Simulation summary

SCAN predicts that TaZr2W4Al intermetallic (P4/mmm) has an average DOS within approximately ±0.2 eV of the Fermi level of 0.966 states/eV per atom. r2SCAN meta-GGA gives α-lead(II) oxide (P4/nmm) a calculated minimum direct band gap of 2.555 eV. In the lab, it shows a smallest direct gap of 2.84 eV (300 K, optical absorption). PBE0@PBE predicts that Cd2SSe (P3m1) (under uniaxial strain of +0.5% in the [11-20] direction) has a calculated minimum direct band gap of 2.321 eV. rev-vdW-DF2 predicts that GeSi2C2 (R3m) has an E_f of 0.26 eV atom⁻¹. PET-OMat-S (machine-learned potential) predicts that yttrium nickel aluminum oxide (Y2NiAlO6) (P4/mmm) (at 4.5 GPa) has a mean atomic volume of 10.2 Å3/atom. RPBE predicts that Cd4SSe3 (Cm) (under uniaxial strain of +1% in the [010] direction) has a CBM effective mass of 0.09 mₑ. rev-vdW-DF2 gives Ge2SbGaTe5 (P3m1) (+3% biaxial strain in the (0001) plane) a mean atomic volume of 28.9 Å3/atom. DFT-LDA gives NiAgAl3 (P3m1) an average DOS within approximately ±0.4 eV of the Fermi level of 0.220 states/eV per atom. GGA-PBE gives Ge3Sn3N8 (P-6) (+1.2% biaxial strain in the (0001) plane) a strain energy of 2.939 meV per atom and an average in-plane stress (σ_xx + σ_yy)/2 (tensile > 0) of 2.874 GPa. PET-OMAD-S+D3(BJ) (machine-learned potential) predicts that wurtzite AlAs (P63mc) (on the lattice of GaAs) (remark: without LO-TO splitting) has an ω_max(Γ) of 371 1/cm. In experiments on unstrained AlAs (zinc blende, F-43m), the highest zone-centre phonon is 363 cm⁻¹ (Raman). GGA-PBEsol gives yttrium scandium indium nitride (YSc3InN5) (Imm2) (at 5 GPa) a calculated energy band gap of 0.57 eV. GGA-PBEsol predicts that Al4P2AsSb (Pmm2) ((010) biaxial strain, ε = -3%) has a distance from aluminum to the furthest atom in its first coordination sphere of 2.603 Å and a strain along the (010) plane normal of 2.228 %. PET-OMat-S+D3(BJ) (machine-learned potential) predicts that BiBr3 (P-3) has a mean atomic volume of 37.7 Å3/atom. As measured, BiBr3 (C2/m) has a volume of 36.37 Å³/atom (diffraction). rigid-ion Morse (force field) gives magnesium scandium aluminum oxide (MgScAlO4) (R3m) (remark: without LO-TO splitting) an ω_max(Γ) of 796 1/cm. When MgScAlO4 (alloy, R-3m) is measured, the highest zone-centre phonon is 840 cm⁻¹ (polarised Raman scattering). vdW-DF-C09 gives antimony sulfide (C2/m) ((001) biaxial strain, ε = +3%) a strain energy of 9.215 meV per atom and an average in-plane stress (σ_xx + σ_yy)/2 (tensile > 0) of 1.980 GPa. GGA-PBEsol gives B1 indium phosphide a mean atomic volume of 20.4 Å3/atom. In the lab, InP (F-43m) shows a volume of 25.27 Å³/atom (diffraction).